GGA-PBE predicts that copper [Fm-3m] has a mean density of states in a window of roughly ±0.4 eV centred on E<sub>F</sub> of 0.328 states/eV per atom.
PBEsol+D3(BJ) predicts that zinc silicon nitride [R3m] (+0.75% (0001) biaxial strain) has a m<sub>h</sub>* (harmonic average over directions) of 0.544 m_0.
MEAM (force field) gives hcp yttrium (+1% (0001) biaxial strain) a strain-induced change in total energy of 1.728 meV/atom and a mean in-plane stress (negative in compression) of 0.823 GPa.
GGA-PBEsol gives Ge3Si [P3m1] (-3% biaxial strain in the (0001) plane) a bulk modulus of 93 GPa.
GGA-PBEsol gives HP3-silicon(IV) sulfide (-4.5% (001) biaxial strain) a strain perpendicular to the (001) plane of 5.161 %.
LAK gives rhombohedral lithium metaniobate [R3c] an electron band mass of 1.31 m_0.
GGA-PBEsol predicts that indium oxide fluoride [R-3m] has a C<sub>33</sub> of 184.0 GPa, a C<sub>44</sub> of 79.42 GPa, a Poisson's ratio (Hill) of 0.372, a longitudinal wave velocity of the polycrystalline aggregate of 5.621 km s⁻¹, a transverse sound velocity v<sub>t</sub> of the polycrystalline aggregate of 2.540 km s⁻¹ and a Debye temperature derived from elastic moduli of 373.9 K.
GGA-PBEsol gives K<sub>4</sub>HI<sub>3</sub> [Pm-3m] a bulk modulus of 12 GPa.
GGA-PBEsol predicts that Cr3Si-type AuV<sub>3</sub> has an atomic volume of 14 Å³ per atom. In the lab, AuV3 (Pm-3m) shows a volume of 15.57 Å³/atom (diffraction).
GGA-PBEsol predicts that fcc iridium has a mean density of states in a window of roughly ±0.4 eV centred on E<sub>F</sub> of 0.942 states/eV per atom, a G<sub>Hill</sub> of 243.1 GPa, an E<sub>Hill</sub> of 604.2 GPa, a C<sub>11</sub> of 649.1 GPa, a C<sub>12</sub> of 262.4 GPa and a C<sub>44</sub> of 283.3 GPa. Experiment gives it a shear modulus of 200 GPa, a Young's modulus of 527 GPa (dynamic), a C11 of 580 GPa (single crystal, 300 K), a C12 of 242 GPa (fcc, 298 K) and a C44 of 256 GPa (fcc, 298 K).
r²SCAN predicts that YC<sub>6</sub> [Pm-3m] has an atomic volume of 10 Å³ per atom.
GGA-PBEsol predicts that lead(II) titanate [P4mm] (+1% (001) biaxial strain) has a strain-induced change in total energy of 1.278 meV/atom and a mean in-plane stress (negative in compression) of 1.738 GPa.
BLYP predicts that Heusler Ga<sub>2</sub>IrLi has a mean density of states in a window of roughly ±0.2 eV centred on E<sub>F</sub> of 0.442 states/eV per atom and a mean Fermi speed of 7.233 10⁵ m/s.
PET-MAD-S 1.6 (machine-learned potential) gives SbCuS<sub>2</sub> [P3m1] an E<sub>form</sub> of -0.3 eV per atom. In the lab, SbCuS2 (Pnma) shows a formation enthalpy of -119 kJ/mol (298 K, EMF).
GGA-PBEsol gives zinc-blende ZnS [F-43m] (+1.5% uniaxial strain along [001]) an electron band mass of 0.17 m_0. In experiments on unstrained ZnS (zincblende, F-43m), the electron mass is 0.3 m_e (298 K).
PET-OMAD-S (machine-learned potential) predicts that ordered Ga<sub>0.5</sub>Al<sub>0.5</sub>P [P-4m2] (remark: without LO-TO splitting) has a highest Γ-point phonon frequency of 426 cm-1.
GGA-PBEsol gives rocksalt calcium monosulfide [Fm-3m] (+0.8% (111) biaxial strain) a strain-induced change in total energy of 0.872 meV/atom and a mean in-plane stress (negative in compression) of 0.914 GPa.
GGA-PBE predicts that nickel monoaluminide [P-6m2] (at the lattice parameters of TiAl) has a product of resistivity and electron mean free path, averaged over directions of 11.39 10⁻¹⁶ Ω m², a resistivity–mean free path product in the basal plane of 13.87 10⁻¹⁶ Ω m² and a c-axis resistivity scaling figure of merit (ρ<sub>0λ</sub>) of 8.385 10⁻¹⁶ Ω m².
r²SCAN predicts that δ′-Al<sub>3</sub>Li [Pm-3m] has a bulk modulus of 70 GPa.
GGA-PBEsol gives MoTiNb [I4mm] a resistivity–mean free path product in the basal plane of 5.672 10⁻¹⁶ Ω m² and a c-axis resistivity scaling figure of merit (ρ<sub>0λ</sub>) of 9.945 10⁻¹⁶ Ω m².
PET-OMat-S+D3(BJ) (machine-learned potential) predicts that ordered CuIn<sub>0.5</sub>Al<sub>0.5</sub>O<sub>2</sub> [R-3m] has a lowest Γ-point phonon frequency excluding acoustic modes (imaginary reported as negative) of 43.75 cm-1.
GGA-PBEsol gives Si<sub>4</sub>Ge<sub>3</sub>C [P-43m] a mean density of states in a window of roughly ±0.4 eV centred on E<sub>F</sub> of 0.112 states/eV per atom and a SiC–SiGe mixing energy (F-43m endmembers as reference) of 259.4 meV/atom.
GGA-PBEsol predicts that Al<sub>2</sub>W<sub>3</sub>HfC<sub>2</sub> [P3m1] has a mean density of states in a window of roughly ±0.2 eV centred on E<sub>F</sub> of 0.388 states/eV per atom, a G<sub>Hill</sub> of 124.6 GPa, an E<sub>Hill</sub> of 310.2 GPa, a C<sub>11</sub> of 345.2 GPa, a C<sub>12</sub> of 100.1 GPa and a C<sub>13</sub> of 149.3 GPa.
r²SCAN predicts that high-pressure rhombohedral KO<sub>3</sub>Cl has a ρ of 2.558 g/cc, an average nearest-neighbor distance of 1.769 Å, an a-axis lattice constant of 5.748 Å and a mean bond length between the K site and its 9 nearest neighbours of 2.931 Å. When KO3Cl (monoclinic, P21/m) is measured, the density is 2.32 g/cm³.